Simulation summary

Within PET-OMAD-S (machine-learned potential), Hf2MoSi4Ti [Pmmm] is found to have a heat of formation of -0.43 eV per atom.
Within PBE, As4Mn4NaSc [C2/m] is found to have a net magnetic moment μ of 0.75 μB per atom.
Within WC, ZrBeSi [P63/mmc] (+1.5% biaxial strain in the (10-10) plane, other dimensions held) is found to have an energy relative to the unstrained structure of 6.192 meV atom⁻¹ and an avg. in-plane stress (+ = tension) of 4.909 GPa.
GeNiPdSi [Pm] was studied in SevenNet-0 (machine-learned potential), where its Voigt–Reuss–Hill shear modulus equals 33.12 GPa and its Hill-averaged Young's modulus equals 92.49 GPa.
Ag3PdSn4 [P2/m] was studied in PBE (remark: doubtful: it includes the strain energy of another functional's geometry), where its heat of formation equals -0.08 eV per atom.
Within mBJ, Sr2HfSnO6 [I4/m] (remark: doubtful) is found to have a harmonic average of the effective mass of holes over crystal directions of 2.721 m_e.
Within r2SCAN, NaNCO [R3m] (+2.4% uniaxial strain along [0001]) is found to have a calculated E_g of 4.98 eV.
Within HSE03, a sheet of molybdic oxide (uniaxial strain ε_yy = -1%, y in-plane and ⊥ shortest lattice vector) is found to have an electron affinity (EA) of 6.68 eV.
Within PBEsol, Ir2NbO8V [Imm2] is found to have a crystal density of 8.458 g/cm3, a mean NN distance of 1.916 Å, a unit-cell parameter a of 6.608 Å, a lattice parameter b of 6.737 Å, a c lattice constant of 5.788 Å and an average V-site bond length (6 nearest neighbors) of 1.925 Å.
Within PET-OMat-S (machine-learned potential), ruthenium monosilicide [P2_13] (at the lattice parameters of CoSi) is found to have a Voigt–Reuss–Hill shear modulus of 178.2 GPa, a Hill-averaged Young's modulus of 479.2 GPa, a stiffness matrix element C11 of 738.7 GPa, a stiffness matrix element C12 of 401.1 GPa, a stiffness matrix element C44 of 184.8 GPa and a Poisson's ratio (Hill) of 0.344.
Within PBEsol, HfMoN2 [Pmm2] (at the lattice parameters of WMoN2) is found to have a mean NN distance of 2.158 Å and an average Hf-site bond length (6 nearest neighbors) of 2.195 Å.
Within LDA, ordered In0.5Ga0.5ClBr [C2/m] (biaxial ε_∥ = +2%, (100) plane) is found to have an energy relative to the unstrained structure of 3.640 meV atom⁻¹ and an avg. in-plane stress (+ = tension) of 1.143 GPa.
In the lab, MnPt3 (Pm-3m) shows an ordered moment of 3.6 μB (Cu3Au type, for Mn, 77 K, neutron diffraction and magnetization). Cu3Au-type MnPt3 was studied in PBEsol, where its electronic DOS in a window of about ±0.2 eV centered on the Fermi energy equals 0.817 states/eV per atom, its Fermi-surface average of v_F equals 3.917 10⁵ m/s, its spin polarization near the Fermi level equals 23.87 % and its largest local spin magnetic moment μ_spin equals 3.792 Bohr magnetons.
Within r2SCAN, a sheet of ordered Hf0.5Zr0.5SnTe4 (biaxial in-plane strain ε = +0.75%) is found to have an electronic DOS in a window of about ±0.2 eV centered on the Fermi energy of 0.240 states/eV per atom, an energy relative to the unstrained structure of 0.829 meV atom⁻¹ and a mean in-plane stress (σ_xx + σ_yy)/2 (negative in compression) of 0.430 N/m.
Within r2SCAN, BiO6Sn2Ta [P4/mmm] is found to have an electronic DOS in a window of about ±0.2 eV centered on the Fermi energy of 0.210 states/eV per atom.
Within r2SCAN, Na2SrGeS4 [I-42m] (-1.5% uniaxial strain along [001]) is found to have an energy relative to the unstrained structure of 0.967 meV atom⁻¹ and a tension-positive uniaxial stress of -0.794 GPa.
Within PBE, C2Ge2PbSi3 [Cmm2] ([001] axis strained uniaxially by -2%) is found to have a mean atomic volume of 17.2 A^3/atom.
Within WC, VWN [P4/nmm] is found to have an electronic DOS in a window of about ±0.2 eV centered on the Fermi energy of 0.442 states/eV per atom.
Within PET-MAD-S 1.6 (machine-learned potential), YSc2In2N5 [R3m] (remark: without LO-TO splitting) is found to have an ω_max(Γ) of 656 cm⁻¹.
Ni3PdSi4 [Pm] was studied in MACE-MPA-0 (machine-learned potential), where its mean atomic volume equals 12.8 A^3/atom.
In the lab, NiSi (Pnma) shows a volume of 12.10 Å³/atom (diffraction). Within GFN1-xTB (tight binding), NiSi [P63/mmc] is found to have a mean atomic volume of 16.5 A^3/atom.
MgCd2ZnO4 [P3m1] (+2.4% biaxial strain in the (10-10) plane) was studied in revPBE, where its calculated E_g equals 0.20 eV.
BGaIn2N4 [Cm] (under 6 GPa) was studied in rSCAN, where its calculated smallest valence-to-conduction band gap at the same k-point equals 0.689 eV.
SnSiO4 [P63] was studied in LDA+U, where its electron effective mass equals 0.86 m_e.
A sheet of ordered Hf0.5Ti0.5AsBr (biaxial in-plane strain ε = +4%) was studied in LDA (remark: doubtful), where its electron affinity (EA) equals 4.39 eV.
Within PBEsol, Ba2Cl2CoO6Se2 [Pnnm] ([010] axis strained uniaxially by -1%) is found to have a largest local spin magnetic moment μ_spin of 2.540 Bohr magnetons, an energy relative to the unstrained structure of 0.216 meV atom⁻¹ and a tension-positive uniaxial stress of -0.325 GPa.
Al5GaN6 [P31m] (biaxial ε_∥ = -2%, (11-20) plane) was studied in PBE (remark: without LO-TO splitting), where its ω_max(Γ) equals 736 cm⁻¹.
AgNbS3 [R3] (R3 ordering, 50% unlike pairs) was studied in HSE06@PBE, where its calculated E_g equals 0.83 eV.
Within PBE, F2Na5P [P4/mmm] (under 12 GPa) is found to have a calculated E_g of 0.00 eV.
Within PBE, GaAlAsSb [P3m1] (+2.4% uniaxial strain along [1-100]) is found to have an energy relative to the unstrained structure of 3.681 meV atom⁻¹ and a tension-positive uniaxial stress of 1.903 GPa.
In experiments on MgS (Fm-3m), the bulk modulus is 78.9 GPa. B3 magnesium sulphide was studied in PBE, where its bulk modulus K equals 56 GPa.
Within WC, theta-tantalum mononitride [P-6m2] is found to have an electronic DOS in a window of about ±0.2 eV centered on the Fermi energy of 0.035 states/eV per atom.